Computed values

Calculations on Al₅P₃BiSb (R3m, #160) with HSE06 yield a computed smallest direct gap of 0.561 eV.
Calculations on BeAl2Te3Se (P1) (+1.5% uniaxial strain along [100]) with LDA yield a computed smallest direct gap of 1.468 eV.
With HSE06, we obtain for Cd2SnS2Te (P3m1) (on the lattice of Pb2SnS2Te) a computed smallest direct gap of 0.520 eV.
Calculations on HfSSe (P3m1, #156) (at p = 0.5 GPa) with r²SCANh yield a computed smallest direct gap of 1.922 eV.
With HSEsol, we obtain for Sn₂Zn₂Se₃Te (Cm, #8) a computed smallest direct gap of 1.263 eV and a hole mass (harmonic mean over directions) of 0.618 m_e.
Calculations on MgGeP2 (P-4m2) with optB86b-vdW yield a computed smallest direct gap of 0.220 eV. Measurements on MgGeP2 (sphalerite, F-43m) find a band gap of 2.0 eV.
With HISS, we obtain for Sr₄ZrPb₃O₁₂ (P1̄, #2) a computed smallest direct gap of 2.765 eV.
Calculations on K2InBiCl6 (R3) (+3.38% shear strain between [11-20] and [0001]) with rev-vdW-DF2 yield a computed smallest direct gap of 2.386 eV.
With r²SCAN, we obtain for Ba₄CaSe₅ (I4/mmm, #139) a computed smallest direct gap of 2.322 eV.
With HSE06, we obtain for Ge₅Si₃ (Cm, #8) (ε_biax = +2% in the (010) plane, all other strains zero) a computed smallest direct gap of 1.143 eV, an energy relative to the unstrained cell of 10.83 meV/atom and a mean in-plane stress, positive in tension of 3.817 GPa.
With HSE12s, we obtain for wolframite InTaO4 (P2/c) (+0.5% biaxial strain in the (001) plane) a computed smallest direct gap of 5.933 eV, an energy relative to the unstrained cell of 0.599 meV/atom and a mean in-plane stress, positive in tension of 1.593 GPa.
With HSE06, we obtain for Cs₂CdSnBr₆ (Fm3̄m, #225) (in the unit cell of Cs₂CdSnCl₆) a computed smallest direct gap of 2.586 eV.
Calculations on InAl₃AsSb₃ (Amm2, #38) with CAM-B3LYP yield a computed smallest direct gap of 3.392 eV.
With LC-ωPBE, we obtain for TaNO (I4₁md, #109) (-1.5% (001) biaxial strain) a computed smallest direct gap of 8.327 eV, an energy relative to the unstrained cell of 7.383 meV/atom and a mean in-plane stress, positive in tension of -5.728 GPa. Experiment gives unstrained TaNO (C2/m) a smallest direct gap of 2.59 eV (powder, optical).
Calculations on Mg₃Cd₃Se₂Te₄ (P3m1, #156) (-0.5% (0001) biaxial strain) with HSE06 yield a computed smallest direct gap of 1.724 eV.
With r²SCAN-L, we obtain for CuCdAlS₃ (Cm, #8) (-1% (001) biaxial strain) a computed smallest direct gap of 0.907 eV.
With HSE06, we obtain for Mg₃MoP₄ (Pmn2₁, #31) (+1% [100] uniaxial strain) a computed smallest direct gap of 1.492 eV, an energy relative to the unstrained cell of 0.319 meV/atom and a uniaxial stress, positive in tension of 0.432 GPa.
With LDA, we obtain for MgPb2I6 (C2/m) (+3% uniaxial strain along [010]) a computed smallest direct gap of 2.520 eV.
Calculations on Hg₂Zn₃S₂Te₃ (Imm2, #44) with LDA (remark: doubtful: the gap is so narrow that the bands may be crossed or inverted) yield a computed smallest direct gap of 0.021 eV.
Calculations on Mg₂Zn₃Se₄Te (Imm2, #44) (at p = 8 GPa) with TPSSh yield a computed smallest direct gap of 2.524 eV.
With HSE06, we obtain for TiOsIrIn (F4̄3m, #216) (remark: doubtful) a computed smallest direct gap of 0.533 eV.
Calculations on TiSnS₄ (I4̄, #82) with LDA yield a computed smallest direct gap of 1.112 eV.
Calculations on 2H-WSe₂ (+1.5% [112̄0] uniaxial strain) with rev-vdW-DF2 yield a computed smallest direct gap of 1.442 eV. Experimentally, WSe2 (P63/mmc) has a smallest direct gap of 1.69 eV (as the energy of the A exciton, extrapolated to 0 K, by reflectance contrast spectroscopy, on a flake 20 nm thick).
With HSE06, we obtain for NaLiV₂S₄ (P3̄m1, #164) (in the unit cell of NaLiTa₂S₄) a computed smallest direct gap of 0.662 eV.